Fe3CoB4 (Pm) (+1.5% uniaxial strain along [010]) was studied in PET-OMat-S (machine-learned potential), where its volume equals 8 Å³/atom.
half-Heusler BiNiY was studied in DFT (PBEsol), where its volume equals 22 Å³/atom.
Within r2SCAN+D3(BJ), TiPtSe4 (P2/m) is found to have a volume of 22 Å³/atom.
Within DFT (PBE), YAlO3 (C2/m) is found to have a volume of 11 Å³/atom. In the lab, YAlO3 (P63/mmc) shows a volume of 12.34 Å³/atom (diffraction).